First-principles data

formula; symmetry; method; atomic volume [Å³ per atom]; measured
ZnFeSnO4; P4122; r²SCAN+U; 11.9; -
monoclinic Zn9Au3La; C2/m; r²SCAN; 16.9; -
LuPO4; I41/a; r²SCAN; 10.4; LuPO4 (I41/amd): volume = 11.40 Å³/atom (diffraction)
orthorhombic Pu2Cs3Br7; Cmmm; r²SCAN+rVV10; 39.7; -
K2UPu2Se6; C2/m; r²SCAN+rVV10; 32.2; -
Ti3InN; Cmcm; r²SCAN; 15.0; -
rhombohedral Y8GeSe3S4; R-3m; r²SCAN; 22.7; -
hexagonal Pd6Ge2P; P-62m; r²SCAN; 14.7; -